AuIn₃N₄Sr₄ (space group I4mm, #107), -0.75% isotropic strain within the (001) plane by DFT (PBEsol) → electronic density of states near the Fermi level (within about 0.4 eV) 0.366 states/eV per atom, strain energy 1.014 meV per atom, average in-plane stress (tensile positive) -1.049 GPa
Cr₃FeTa₂ (space group R3̄m, #166) by MACE-MPA-0 (machine-learned potential) → atomic volume 13.7 A^3/atom
Ga₂In₂PSb₃ (space group P3m1, #156), -2.4% isotropic strain within the (0001) plane by DFT (PBEsol) → atomic volume 28.3 A^3/atom
Cu₁₅Pt (space group P6̄m2, #187) by SevenNet-l3i5 (machine-learned potential) → arithmetic mean of the Voigt and Reuss shear moduli 43.26 GPa, Hill Young's modulus EH 118.9 GPa, elastic stiffness constant C11 217.5 GPa, elastic stiffness constant C12 144.0 GPa, elastic stiffness constant C13 111.7 GPa, elastic stiffness constant C33 250.3 GPa
BeCl₂ (space group Ibam, #72), in the unit cell of BeBr₂ by DFT (r2SCAN) → hole effective mass (harmonic mean over directions) 3.487 m_e
LiZn2ScO4 (space group I-4) by rigid-ion Morse (force field) → atomic volume 12.3 A^3/atom
MnNa₂SnTe₄ (space group P4̄, #81) by DFT (LDA) → magnetization M 0.00 μ_B/atom
AuRuTi₄ (space group P4/mmm, #123) by PBEsol+DMFT → maximum long-time d-shell magnetic moment in the paramagnetic phase 0.100 Bohr magnetons, max. d-shell μ_inst 1.670 Bohr magnetons, ratio of the quasiparticle effective mass to the band mass 1.157
PdFeCo6 (space group Cmmm) by DFT (PBEsol) (remark: without LO-TO splitting) → top zone-centre optical mode 287 cm⁻¹
Ga₃InZn₄Zr₈ (space group Immm, #71), -4.5% equibiaxial strain in (010), other strain components zero by DFT (r2SCAN) → average nearest-neighbor distance ⟨dNN⟩ 2.844 Å, shortest Zr nearest-neighbour distance 2.826 Å, d_max from Zr to its first coordination shell 3.020 Å
Au4Ag2Cd3 (space group C2/m) by hybrid DFT (HSE06) → calculated Eg 0.00 eV
Hf₂NbSe₂Te₄ (space group P3m1, #156) by DFT (LDA) (remark: doubtful: it includes the strain energy of another functional's geometry) → formation enthalpy -0.66 eV/atom
B₂ScW (space group Amm2, #38) by DFT (PBEsol) (remark: doubtful) → mean carrier speed at the Fermi energy 4.760 10⁵ m/s
Au₄FeMnPd₃ (space group P1̄, #2), P1̄ site ordering, fraction of unlike pairs = 67% by DFT (r2SCAN) → atomic volume 15.8 A^3/atom
ordered SiS₁.₅Se₀.₅ (space group P1, #1), P1-ordered by PET-OMat-S (machine-learned potential) (remark: doubtful: it includes the strain energy of another functional's geometry) → formation enthalpy -0.61 eV/atom
Heusler Co₂MnSi, +2% isotropic strain within the (111) plane by DFT (PBEsol) → atomic volume 11.1 A^3/atom; vs experiment: unstrained Co2MnSi (Fm-3m): volume 11.09 Å³/atom (diffraction)